Within optB88-vdW, rock-salt CV [Fm-3m] (under 10 GPa pressure) is found to have a N(E) within ~0.2 eV of E$_{F}$ of 0.561 states/eV per atom and a ⟨v$_{F}$⟩ of 4.660 10⁵ m/s. Within r²SCAN, Cd$_{4}$HgTe$_{5}$ [Imm2] (under uniaxial strain of +1% in the [100] direction) is found to have a longest Cd–neighbour distance in the first coordination sphere of 2.846 Å and a ⟨ε$_{⊥}$⟩ of -0.338 %. GaIn$_{3}$N$_{6}$Sc$_{2}$ [Cm] was studied in GGA-PBEsol (remark: doubtful), where its hole effective mass m$_{h}$* harmonically averaged over directions equals 0.504 m0. Within GGA-PBEsol, ZrTaC2 [Pmm2] (-1.5% biaxial strain in the (001) plane) is found to have a longest C–neighbour distance in the first coordination sphere of 2.337 Å and a perpendicular strain ε$_{⊥}$ along the (001) normal of 0.913 %. Within GGA-PBE, AuIn$_{3}$ [P4$_{2}$/mnm] (remark: doubtful: it includes the strain energy of another functional's geometry) is found to have a formation energy from the elements of 0.01 eV atom⁻¹. Within rev-vdW-DF2, HfSe$_{4}$Ta [P-3m1] is found to have a formation energy from the elements of -1.04 eV atom⁻¹. BaBiCa [I4/mmm] was studied in GGA-PBE, where its formation energy from the elements equals -0.65 eV atom⁻¹. Cd$_{2}$S$_{3}$Zn [C2] was studied in PET-OMat-S+D3(BJ) (machine-learned potential), where its volume per atom equals 23.1 A^3/atom. InGaO3 [R-3] (+2% biaxial strain in the (0001) plane) was studied in SevenNet-l3i5+D3(BJ) (machine-learned potential), where its volume per atom equals 11.7 A^3/atom. Experimentally, unstrained InGaO3 (P63/mmc) has a volume of 11.42 Å³/atom (diffraction). Within WC, MnHfSi [P63/mmc] (remark: doubtful) is found to have a volume per atom of 14.6 A^3/atom. Within PET-OMAD-S (machine-learned potential), GaIn$_{2}$N$_{2}$Sb [P3m1] is found to have a volume per atom of 18.6 A^3/atom. Within PET-OMat-S (machine-learned potential), Hf$_{2}$N$_{7}$Zr$_{5}$ [C2/m] (C2/m atomic arrangement with 33% mixed pairs) is found to have a volume per atom of 12.0 A^3/atom. Within rev-vdW-DF2, Ge$_{2}$SbScTe$_{5}$ [P3m1] ((0001) in-plane biaxial strain of -0.75%) is found to have a perpendicular strain ε$_{⊥}$ along the (0001) normal of 0.585 %. Ge$_{6}$Si$_{5}$Sn [Cm] was studied in GGA-PBEsol (remark: doubtful: the gap is so narrow that the bands may be inverted), where its electron effective mass equals 0.27 m0. O$_{2}$Zr [P4$_{2}$/nmc] (under uniaxial strain of -2.4% in the [001] direction) was studied in rigid-ion Morse (force field) (remark: doubtful: this method may have relaxed the cell to another structure than the given one), where its lowest Γ-point phonon frequency excluding acoustic modes (imaginary reported as negative) equals 451.6 cm-1. BaO$_{6}$SrTi$_{2}$ [P4mm] (+3% (001) biaxial strain, out-of-plane dimension fixed) was studied in GGA-PBEsol, where its strain energy equals 26.54 meV per atom and its average in-plane normal stress (+ tensile, − compressive) equals 10.82 GPa.